Calculated properties

Calculations on As3Cu2PY2Zn2 (Cm, monoclinic) ((001)-plane biaxial strain: +1%) with PET-OMAD-S (machine-learned potential) yield a volume of 18.6 A^3/atom.
Calculations on IrOPY (P4/nmm, tetragonal) with r²SCAN yield a calculated density of 8.730 g/cm3, a mean NN distance of 2.300 Å, a lattice parameter along the a axis of 3.934 Å, a lattice parameter c of 8.067 Å and an average distance from the Ir site to its 4 nearest neighbors of 2.357 Å.
Calculations on InN6Sc5 (P-3m1, trigonal) with HSE yield a CBM effective mass of 0.38 mₑ.
Calculations on Au2MgMnN2Pd4 (I4/mmm, tetragonal) with HISS (remark: not the ground state) yield a net magnetic moment μ of 0.41 μ_B/atom.
With PBEsol+DMFT, we obtain for N3Ta2V (Ima2, orthorhombic) a largest lasting magnetic moment of any d shell in the paramagnetic regime of 0.132 μB, a largest instantaneous d-shell magnetic moment of 1.690 μB and a ratio of the quasiparticle effective mass to the band mass of 1.174.
Calculations on Ta6C5 (C2/m) (+2% biaxial strain in the (001) plane) with r²SCAN yield a volume of 12.3 A^3/atom.
With GGA-PBEsol, we obtain for CaRh2Zn2B (P4/mmm) a bulk resistivity at room temperature of 22.6 μΩ-cm.
With PET-OMAD-S (machine-learned potential), we obtain for TaB2 (Pmmn) a bulk modulus B of 240 GPa. Measurements on TaB2 (AlB2-type hexagonal, P6/mmm) find a bulk modulus of 336.3 GPa (powder, equation of state from high-pressure X-ray diffraction).
Calculations on YZn2Zr (P4/mmm, tetragonal) with r²SCAN yield a calculated density of 6.357 g/cm3, a mean NN distance of 2.932 Å, a lattice parameter along the a axis of 3.426 Å, a lattice parameter c of 6.920 Å and an average distance from the Y site to its 8 nearest neighbors of 3.075 Å.
Calculations on Co3Hf5 (P4/mmm, tetragonal) with r²SCAN yield an average DOS within approximately ±0.2 eV of the Fermi level of 0.739 states/eV per atom, a near-EF spin polarization of -0.37 % and a largest local spin magnetic moment μ_spin of 1.481 μB.
With HSE12s, we obtain for HfS5Se3Sn3 (R3m, rhombohedral) a computed band gap of 1.13 eV.
Calculations on HfRh2Zn (P4/mmm, tetragonal) with HSE yield a volume of 15.1 A^3/atom.
Calculations on IrNiW2 (P4/mmm, tetragonal) with r²SCAN yield a ΔHf of -0.04 eV per atom.
Calculations on Ag2As2BaCa (P-3m1, trigonal) with HSE yield a volume of 25.0 A^3/atom.
Calculations on S5Te3V3Zr (P3m1, trigonal) (lattice parameters set to Hf3ZrS5Te3 values) with HSE12s yield a net magnetic moment μ of 0.42 μ_B/atom.
Calculations on Pd3Y2Zn (R-3m, rhombohedral) with PET-OMat-S (machine-learned potential) (remark: without LO-TO splitting) yield a highest phonon wavenumber at q = 0 (without LO–TO splitting) of 243 cm-1.